Calculated properties

[DFT-PBEsol] Al2AsSb [Cm], +1.6% biaxial strain in the (100) plane: cell volume per atom = 26.6 Å³/atom
[DFT-PBE] BaMgC2O6 [R-3c]: average electron effective mass = 1.08 m₀
[DFT-PBE] La₂Ni₅Cu₅ [Amm2, No. 38], -4.5% (001) biaxial strain, out-of-plane dimension fixed: average nearest-neighbour interatomic distance = 2.472 angstrom, distance from nickel to the closest atom in its first coordination shell = 2.395 angstrom, maximum distance from Ni to its first-shell neighbors = 2.982 angstrom
[DFT (LDA)] In₄TeSe₂S [R3m, No. 160]: cell volume per atom = 28.4 Å³/atom
[DFT-PBEsol] SnReO5 [Amm2]: density = 6.567 g/cm^3, average nearest-neighbour interatomic distance = 1.894 angstrom, lattice parameter along the a axis = 3.796 angstrom, unit cell dimension b = 3.819 angstrom, cell parameter along the c axis = 13.43 angstrom, mean distance between the rhenium site and the 6 closest atoms = 1.909 angstrom
[DFT-PBE] Nb [Im-3m]: DOS within ~0.2 eV of EF = 1.540 states/eV per atom, mean Fermi speed = 5.520 10⁵ m/s
[DFT-PBEsol] HfNbO₄ [P4̄m2, No. 115], uniaxial strain ε = +2.4% along [001]: cell volume per atom = 10.7 Å³/atom
[MEAM (force field)] rock-salt AlN: bulk modulus B0 = 276 GPa; vs expt.: bulk modulus = 295 GPa (powder, diamond anvil cell equation of state)
[DFT (LDA)] TiMoTe₄ [P6̄m2, No. 187]: heat of formation = -0.44 eV/atom
[HSE06@PBE] SrSnO₃ [R3̄, No. 148], uniaxial strain ∥ [0001]: -3%, transverse dimensions constant: calculated band gap = 4.55 eV; vs expt.: unstrained SrSnO3 (Pnma): band gap = 3.9 eV (powder, 295 K, UV-Vis-NIR reflectance)
[DFT-HSE06] WSe₃ [P4/ncc, No. 130]: calculated band gap = 0.94 eV
[rSCAN] GaAlNAs [P3m1, No. 156], -3% (0001) biaxial strain, out-of-plane dimension fixed: calculated band gap = 0.00 eV
[DFT-PBE] ScTaInC [P-3m1], P3m1 order with 0% unlike pairs: cell volume per atom = 17.1 Å³/atom
[DFT-PBE] Cu₄InAu₃Sn₄ [P4mm, No. 99], +0.8% (001) biaxial strain: lattice parameter along the a axis = 4.321 angstrom, cell parameter along the c axis = 12.67 angstrom, density = 10.07 g/cm^3, average nearest-neighbour interatomic distance = 2.733 angstrom, distance from gold to the closest atom in its first coordination shell = 2.697 angstrom, maximum distance from Au to its first-shell neighbors = 3.289 angstrom
[DFT-PBEsol] SnSi₃CGe₃ [Cm, No. 8]: heat of formation = 0.28 eV/atom
[PBE+D3(BJ)] CdBiO₂Cl [P2₁/m, No. 11]: cell volume per atom = 19.1 Å³/atom; vs expt.: volume = 18.65 Å³/atom (293 K, diffraction)
[DFT (LDA)] MgSiO₃ [C2/m, No. 12], +1% (001) biaxial strain (remark: doubtful): directionally averaged hole effective mass (harmonic mean) = 6.419 m₀
[DFT-PBE] Sn₃GeO₈ [C2/m, No. 12], uniaxial strain ∥ [100]: -4.5%, transverse dimensions constant (remark: doubtful): total energy per atom referenced to zero strain = 17.61 meV atom⁻¹
[DFT-PBE] KAsO2 [R-3m]: calculated band gap = 0.54 eV
[DFT-PBE] TiPtSi₂ [Pmn2₁, No. 31], -2% (100) biaxial strain: DOS within ~0.2 eV of EF = 0.464 states/eV per atom, total energy per atom referenced to zero strain = 7.531 meV atom⁻¹, ⟨σ∥⟩ (tension positive) = -4.193 GPa
[DFT-PBE] HfV₂O₆ [C222, No. 21], -3% (100) biaxial strain, out-of-plane dimension fixed: total magnetic moment per atom = 0.22 μB per atom
[MACE-MPA-0 (machine-learned potential)] beta-PdH, -0.8% (001) biaxial strain: total energy per atom referenced to zero strain = 0.227 meV atom⁻¹, ⟨σ∥⟩ (tension positive) = -0.525 GPa
[optB88-vdW] Ta2O5 [Pmm2], +1.5% uniaxial strain along [010]: directionally averaged hole effective mass (harmonic mean) = 1.799 m₀
[rVV10] ScGe₂GaTe₅ [P3m1, No. 156]: Fermi-level density of states = 0.438 states/eV per atom
[r²SCAN+D3(BJ)] MoReS₂Se₂ [P6̄m2, No. 187], uniaxial strain ε = -1% along [11̄00]: calculated band gap = 0.00 eV
[r²SCAN+D3(BJ)-ATM] WTiO₄ [Imm2, No. 44]: DOS within ~0.2 eV of EF = 0.283 states/eV per atom
[DFT-r2SCAN] SrCuSb [F4̄3m, No. 216] (remark: doubtful: the gap is so narrow that the bands may be inverted): directionally averaged hole effective mass (harmonic mean) = 0.111 m₀
[PET-OMAD-S+D3(BJ) (machine-learned potential)] Bi₃AlO₆ [R3, No. 146], -1.5% (0001) biaxial strain: cell volume per atom = 13.5 Å³/atom
[MACE-MPA-0 (machine-learned potential)] Fe₂CoPt [Pmm2, No. 25] (remark: doubtful: it relaxed to a cell whose proportions differ from the given one's by over 8%): heat of formation = -0.09 eV/atom
[rSCAN] HfWN₂ [P6̄m2, No. 187]: DOS within ~0.2 eV of EF = 0.224 states/eV per atom, mean Fermi speed = 2.727 10⁵ m/s
[DFT-PBEsol] ScZnAlO4 [R3m]: lattice parameter along the a axis = 3.218 angstrom, cell parameter along the c axis = 25.27 angstrom, density = 4.425 g/cm^3, average nearest-neighbour interatomic distance = 1.926 angstrom, distance from oxygen to the closest atom in its first coordination shell = 1.858 angstrom, maximum distance from O to its first-shell neighbors = 2.128 angstrom
[DFT (LDA)] TaVSi4 [C222]: heat of formation = -0.55 eV/atom